{"compound": "ZrPd2Al", "space_group": "No. 71", "method": "r2SCAN meta-GGA", "average volume per atom [Å^3/atom]": 16.6}
{"compound": "BaAuSn3", "space_group": "No. 107", "method": "r²SCAN+rVV10", "average volume per atom [Å^3/atom]": 28.1, "measured": "volume 27.75 Å³/atom (293 K, diffraction)"}
{"compound": "TiCuAl2", "space_group": "No. 160", "method": "PET-OMat-S (machine-learned potential)", "average volume per atom [Å^3/atom]": 15.1}
{"compound": "Ca4ZnAg", "space_group": "No. 97", "method": "r²SCAN+rVV10", "average volume per atom [Å^3/atom]": 30.6}
{"compound": "RbAu3Te2", "space_group": "P-3m1", "method": "DFT-LDA", "remark": "doubtful: it relaxed to a cell whose proportions differ from the given one's by over 8%", "average volume per atom [Å^3/atom]": 30.3}
{"compound": "Ta3W2", "space_group": "No. 166", "method": "DFT-LDA", "average volume per atom [Å^3/atom]": 16.3}
{"compound": "LaMoGeN", "space_group": "No. 129", "method": "PET-OMat-S (machine-learned potential)", "average volume per atom [Å^3/atom]": 17.8}
{"compound": "NbB3", "space_group": "No. 166", "method": "HSE06 hybrid DFT", "average volume per atom [Å^3/atom]": 9.8}
{"compound": "Mg2Pb3S5", "space_group": "No. 166", "system": "+1% [1-100] uniaxial strain", "method": "DFT-LDA", "average volume per atom [Å^3/atom]": 21.8}
{"compound": "Nb2FePtSn2", "space_group": "No. 122", "system": "(100) plane strained biaxially by -1.5%", "method": "r²SCAN+rVV10", "average volume per atom [Å^3/atom]": 18.4}
{"compound": "CrMo2Ir6Zn3", "space_group": "Cmmm", "method": "SevenNet-l3i5 (machine-learned potential)", "average volume per atom [Å^3/atom]": 14.5}
{"compound": "NbMo2AlC2", "space_group": "No. 194", "method": "DFT (PBEsol)", "average volume per atom [Å^3/atom]": 12.4}
{"compound": "IrPt2Al3", "space_group": "No. 65", "method": "r2SCAN meta-GGA", "average volume per atom [Å^3/atom]": 14.1}
{"compound": "Sc2PC", "space_group": "No. 166", "method": "SCAN", "average volume per atom [Å^3/atom]": 15.5}
{"compound": "Al4NP3", "space_group": "No. 8", "method": "PET-OMat-S (machine-learned potential)", "average volume per atom [Å^3/atom]": 17.8}
{"compound": "ordered Hf0.5Zr1.5Pd", "space_group": "No. 99", "method": "DFT (PBEsol)", "average volume per atom [Å^3/atom]": 19.3}
{"compound": "NbMoSi4", "space_group": "No. 123", "method": "r2SCAN meta-GGA", "average volume per atom [Å^3/atom]": 14.0}
{"compound": "CuPdP", "space_group": "No. 216", "method": "DFT-LDA", "average volume per atom [Å^3/atom]": 13.9}
{"compound": "Ta5NbIr2Ni4", "space_group": "I4/mmm", "method": "SOGGA", "average volume per atom [Å^3/atom]": 14.4}
{"compound": "ordered Ta0.5Nb0.5WMo4", "space_group": "No. 2", "system": "(100) plane strained biaxially by +2.4%", "method": "DFT (PBEsol)", "average volume per atom [Å^3/atom]": 16.1}
{"compound": "Rb2H2Te", "space_group": "No. 15", "method": "DFT-LDA", "average volume per atom [Å^3/atom]": 27.8}
{"compound": "BaPt2In", "space_group": "R-3m", "method": "DFT-LDA", "average volume per atom [Å^3/atom]": 24.5}
{"compound": "Ba2MgH6", "space_group": "No. 225", "method": "optB88-vdW", "average volume per atom [Å^3/atom]": 14.8}
{"compound": "Hf2Ti2C", "space_group": "No. 164", "method": "LAK", "average volume per atom [Å^3/atom]": 17.6}
{"compound": "KZrO3", "space_group": "No. 12", "method": "rev-vdW-DF2", "average volume per atom [Å^3/atom]": 14.5}
{"compound": "Ti3RePd2", "space_group": "No. 123", "method": "HISS", "average volume per atom [Å^3/atom]": 15.4}
{"compound": "Rb2LiIrBr6", "space_group": "P-3m1", "system": "+1.2% biaxial strain in the (11-20) plane", "method": "DFT (PBEsol)", "average volume per atom [Å^3/atom]": 30.1}
{"compound": "SrZn2GaSn", "space_group": "No. 44", "method": "PET-MAD-S 1.6 (machine-learned potential)", "average volume per atom [Å^3/atom]": 21.9}
{"compound": "ZrNiSi2", "space_group": "No. 129", "method": "HSE06 hybrid DFT", "average volume per atom [Å^3/atom]": 15.1}
{"compound": "ZrPSe", "space_group": "No. 71", "method": "HISS", "average volume per atom [Å^3/atom]": 19.0}
{"compound": "Mg5Pt3", "space_group": "No. 65", "method": "PET-OMat-S (machine-learned potential)", "average volume per atom [Å^3/atom]": 16.9}
{"compound": "Heusler HfPd2Sn", "system": "(001) plane strained biaxially by -0.8%", "method": "HSE06 hybrid DFT", "average volume per atom [Å^3/atom]": 17.6}